Calculated properties

| Compound | Space group | Case | Method | Remark | Result | lab value |
|---|---|---|---|---|---|---|
| Sb6SeS5 | P1, #1 | at a pressure of 2 GPa | rev-vdW-DF2 | - | volume per atom 25.3 Å³/atom | - |
| PtNi3S6 | R32 | - | HSE03 | - | DOS within ~0.4 eV of EF 0.465 states/eV per atom | - |
| SnNb2Ti | P42/mmc, #131 | - | r²SCAN | - | a-axis lattice constant 5.246 Å; unit cell dimension c 5.353 Å; ρ_calc 7.944 g/cm³; mean NN distance 2.682 Å | - |
| Ni14CoMn | Amm2, #38 | - | MACE-MPA-0 (machine-learned potential) | - | lowest zone-centre optic mode frequency (negative when imaginary) 97.17 cm^-1 | - |
| VW2Se4Te2 | P3m1, #156 | ε_biax = -1% in the (0001) plane | r2SCAN+D3(BJ) | doubtful | spin polarization near the Fermi level -93.48 % | - |
| indium bismuthide (InBi) | P4/mmm, #123 | at a pressure of 1 GPa | GGA-PBEsol | - | volume per atom 28.1 Å³/atom | InBi (P4/nmm) at ambient pressure: volume = 29.88 Å³/atom (diffraction) |
| BiLi3Te4 | I4/mmm, #139 | - | r²SCAN | - | ρ_calc 5.630 g/cm³; mean NN distance 2.947 Å; a-axis lattice constant 6.058 Å; unit cell dimension c 11.90 Å; ⟨dNN⟩ (Li site, 6-fold coordination) 3.001 Å | - |
| Cd2Pb4O4BrCl3 | P1, #1 | ε_biax = -1.5% in the (010) plane | r2SCAN+rVV10 | - | harmonic average of the effective mass of holes over crystal directions 1.139 m₀; strain energy per atom 2.947 meV/atom; average in-plane stress (tensile positive) -1.466 GPa | - |
| Au3Ag3O4 | R-3m, #166 | [0001] axis strained uniaxially by +3.6% | MACE-MPA-0 (machine-learned potential) | - | strain energy per atom 3.029 meV/atom; applied uniaxial stress (σ > 0 for tension) 1.494 GPa | - |
| NiRu3 | P4/mmm, #123 | - | LDA | - | DOS within ~0.2 eV of EF 1.304 states/eV per atom; average Fermi velocity 3.937 10⁵ m/s; VRH shear modulus G 173.3 GPa; Hill-averaged Young's modulus 442.2 GPa; Voigt-Reuss-Hill Poisson ratio ν_VRH 0.276; polycrystalline longitudinal elastic wave velocity vl 6.805 km s⁻¹ | - |
| SnAg2BeSe4 | I-42m, #121 | ε_biax = +2% in the (001) plane | r²SCAN | - | εzz (z normal to the (001) plane) -2.276 % | - |
| Ga2CaGeO6 | R-3, #148 | - | GGA-PBEsol | without LO-TO splitting | highest phonon wavenumber at q = 0 (without LO–TO splitting) 622 cm^-1 | - |
| Ga3Au5 | P4/mmm, #123 | fixed Au5Al3 cell | HSE06 | - | theoretical band gap 0.00 eV | - |
| Ga3NiLa | I4mm, #107 | - | BLYP | - | theoretical band gap 0.00 eV | - |
| ordered In0.5Ga0.5Se | P42/m, #84 | - | GGA-PBEsol | - | harmonic average of the effective mass of holes over crystal directions 0.716 m₀; elastic stiffness constant C11 21.32 GPa; elastic stiffness constant C12 5.43 GPa; elastic stiffness constant C13 6.31 GPa; elastic stiffness constant C33 37.54 GPa | - |
| In2Zn3Se6 | R3, #146 | [11-20] axis strained uniaxially by +0.75% | HSE12 | - | theoretical band gap 2.21 eV | - |
| Fe3Co2Ni | P-3m1 | - | AM05 | - | DOS within ~0.2 eV of EF 1.213 states/eV per atom; spin polarization near the Fermi level -74.50 %; max. atomic spin moment ms 2.798 Bohr magnetons | - |
| Al5PdY | P4/mmm, #123 | - | LDA+U | - | DOS within ~0.2 eV of EF 0.307 states/eV per atom | - |
| Al5N3As2 | C2, #5 | - | HSE06 | - | me* 0.29 m₀ | - |
| CoMn2VO6 | R3 | - | GGA-PBEsol | doubtful | ΔHf -1.71 eV atom⁻¹ | - |
| Ga4Cu2S6IBr | P1, #1 | at a pressure of 4.5 GPa | GGA-PBEsol | - | volume per atom 20.2 Å³/atom | - |
| molybdenum mononitride (MoN) | Pnma, #62 | - | WC | - | DOS within ~0.2 eV of EF 0.397 states/eV per atom | - |
| La3AuGa5 | P-62m | - | r²SCAN | - | DOS within ~0.2 eV of EF 0.456 states/eV per atom | - |
| IrRu5MoW | C2, #5 | - | SOGGA11 | doubtful: it includes the strain energy of another functional's geometry | configurational energy (Amm2 ordering taken as zero) 0.306 meV/atom | - |